Computed values

1. monoclinic gallium(III) sulfide: DFT-r2SCAN E$_{f}$ -0.8 eV per atom; vs measured: formation enthalpy = -122.8 kcal/mol, or -1.065 eV/atom (298 K)
2. monoclinic trititanium pentoxide (Ti$_{3}$O$_{5}$) in C2/m: r²SCAN+U net magnetic moment μ 0.0 μB/atom
3. orthorhombic Y$_{6}$Co$_{2}$In in Immm: r²SCAN+rVV10 bulk elastic modulus 55 GPa
4. monoclinic Y$_{5}$Ru$_{2}$ in C2/c, (111) slab: DFT-r2SCAN work function 2.8 eV
5. orthorhombic Ba$_{2}$YInTe$_{5}$ in Cmc2$_{1}$: DFT-r2SCAN (remark: no self-trapped carrier was found) stabilisation energy of the self-trapped hole relative to the delocalised hole 0.00 eV
6. hexagonal Hf$_{2}$TaAlC$_{2}$ in P6$_{3}$/mmc: DFT-r2SCAN net magnetic moment μ 0.0 μB/atom
7. Sr2FeN2 in P-1: DFT-r2SCAN E$_{f}$ -0.7 eV per atom
8. orthorhombic AgPtAsS$_{2}$ in Cmc2$_{1}$: DFT-HSE06 theoretical direct gap E$_{g}$^dir 1.12 eV, theoretical E$_{g}$ (with SOC) 0.69 eV
9. CuMgInTe3 in Cm, (010) surface: r²SCAN+rVV10 VBM depth below vacuum 5.1 eV
10. orthorhombic CdSnAsP in I2$_{1}$2$_{1}$2$_{1}$: r²SCAN with spin-orbit coupling energy gap at the r²SCAN level with spin–orbit interaction 0.53 eV
11. SrCaSn in Pnma, (010) surface, atoms: as cut, against: InP: r²SCAN+rVV10 semilocal ionisation potential IP = E$_{vac}$ − E$_{V}$ 3.59 eV, electron affinity (semilocal DFT) 3.07 eV
12. Ti3S in Cmcm, no spin: DFT-r2SCAN E$_{f}$ -0.9 eV per atom
13. rhombohedral ScAsO$_{3}$ in R3m: DFT-HSE06 theoretical direct gap E$_{g}$^dir 5.79 eV
14. orthorhombic MnIr$_{2}$ in Cmmm, (311) slab, treated as non-magnetic: DFT-r2SCAN work function 5.3 eV
15. monoclinic MnIr$_{5}$ in C2/m: DFT-r2SCAN magnetization allowing for noncollinear spins 0.00 T, E$_{FM}$ − E$_{min}$ (minimum over collinear and non-collinear orders) 122 meV per magnetic atom
16. In2Te in P-3m1: r²SCAN+rVV10 shear modulus μ 12 GPa, Young's modulus E 31 GPa
17. rhombohedral Sr$_{2}$Ir$_{3}$O$_{8}$ in R-3m: DFT-HSE06 cell volume per atom 14 Å³ per atom
18. cubic Nb$_{6}$PtCu in Pm-3: DFT-r2SCAN net magnetic moment μ 0.0 μB/atom
19. Yb in Fm-3m, no spin: DFT-r2SCAN cell volume per atom 35 Å³ per atom; vs measured: Yb (Fm-3m): volume = 41.28 Å³/atom (diffraction)
20. monoclinic Ti$_{3}$O$_{4}$F in C2/m, (20-1) slab: DFT-r2SCAN surface energy σ 0.9 J m⁻²
21. orthorhombic GaAl$_{7}$Ta$_{16}$O$_{48}$ in Fmmm: DFT-r2SCAN theoretical band gap E$_{g}$ 0.4 eV
22. tetragonal V$_{5}$Mn$_{4}$Os in P4/mmm, treated as non-magnetic: DFT-r2SCAN bulk elastic modulus 271 GPa
23. cubic AuZnAl in F-43m, (111) slab: the study of adsorption in HSE06+D4 (starting from r²SCAN's structures) energy of adsorption of COOH from the D4-corrected HSE06 hybrid functional -1.27 eV
24. NpFe4Al8 in I4/mmm: DFT-r2SCAN density 5.88 g/cc, E$_{hull}$ (compound itself excluded from the hull) -37 meV/atom, cohesive energy E$_{c}$ 4.31 eV per atom, D(E$_{F}$) 0.45 per eV per atom
25. Ba8Nb7WO28 in P1: DFT-r2SCAN bulk elastic modulus 46 GPa
26. monoclinic CaMnSi$_{2}$O$_{6}$ in C2/c, (110) slab: r²SCAN+U VBM depth below vacuum 5.9 eV
27. In2SbAs in P-4m2, elements: metals: DFT-r2SCAN lowest antisite pair formation energy -0.06 eV
28. monoclinic Cu$_{2}$HfTe$_{3}$ in C2/m: HSE06 with spin-orbit coupling difference between the direct and fundamental band gaps (HSE06+SOC) 0.27 eV, HSE06 band gap reduction due to spin-orbit coupling 0.14 eV
29. DyNiSi2 in Cmcm, (100) surface, no spin: DFT-r2SCAN work function 4.2 eV
30. orthorhombic CaLu$_{2}$O$_{4}$ in Pnma: DFT-r2SCAN cell volume per atom 13 Å³ per atom; vs measured: volume = 13.29 Å³/atom (diffraction)
31. hexagonal Mo$_{2}$Ga$_{2}$C in P6$_{3}$/mmc, (0001) slab: DFT-r2SCAN (remark: on (0001), nearest to Ga) energy barrier for H$_{2}$O dissociation from the molecularly adsorbed state (r²SCAN) 0.33 eV, energy of dissociatively adsorbed H$_{2}$O with adjacent fragments, using the r²SCAN functional -1.55 eV, r2SCAN TS energy for H$_{2}$O dissociation relative to the gas-phase molecule and clean surface -0.358 eV
32. orthorhombic Y$_{2}$HfO$_{5}$ in Cmcm: DFT-HSE06 cell volume per atom 15 Å³ per atom